Simulation summary

Experiment gives GeS (Pnma) a band gap of 1.8 eV (300 K). With DFT-LDA, we obtain for GeS [R3m] a calculated E_gap of 0.6 eV.
Calculations on a freestanding sheet of monoclinic SbGaSe2Te [No. 12] (layer count 2) with PBE+D3(BJ) yield a calculated E_gap of 0.3 eV.
When bulk GaP0.5As0.5 (alloy, F-43m) is measured, the band gap is 2.05 eV. With DFT-LDA, we obtain for the (11-20) face of CuPt-ordered GaP0.5As0.5 (7.8 Å thick film) a calculated E_gap of 1.1 eV.
With WC, we obtain for tetragonal TiNbRu2 [No. 123] a calculated E_gap of 0.0 eV.
In the lab, InSe (R3m) shows a band gap of 1.32 eV (rhombohedral, indirect). With HSE, we obtain for rhombohedral InSe [No. 160] a calculated E_gap of 1.1 eV.
Calculations on orthorhombic ordered AgAl0.5In0.5 [No. 25] with GGA-PBE yield a calculated E_gap of 0.0 eV.
With r²SCAN, we obtain for the (10-10) face of hexagonal ScRuGe [No. 189] (17.8 Å thick film) a calculated E_gap of 0.0 eV.
Calculations on the (100) face of tetragonal Ga2AlP3 [No. 119] (7.7 Å thick film) with PBE+D3 yield a calculated E_gap of 1.3 eV.
With HSE06@PBE, we obtain for a freestanding sheet of monoclinic LiBiBr4 [No. 12] (1-layer slab) a calculated E_gap of 3.3 eV.
As measured, NaCl (Fm-3m) has a band gap of 8.5 eV (rock-salt, approximate). Calculations on rock salt NaCl with GLLB-SC yield a calculated E_gap of 9.5 eV.
As measured, bulk AlP (F-43m) has a band gap of 2.5 eV. With DFT-LDA, we obtain for the (110) face of zinc blende AlP (7.7 Å thick film) a calculated E_gap of 1.3 eV.
With HSE06@PBE, we obtain for the (11-20) face of rhombohedral ordered LiTa0.5Nb0.5O3 [No. 148] (5.2 Å thick film) (remark: doubtful: the cells may differ in a second way, such as a distortion that only some of them made, so their differences needn't come from the stated change) a calculated E_gap of 5.6 eV.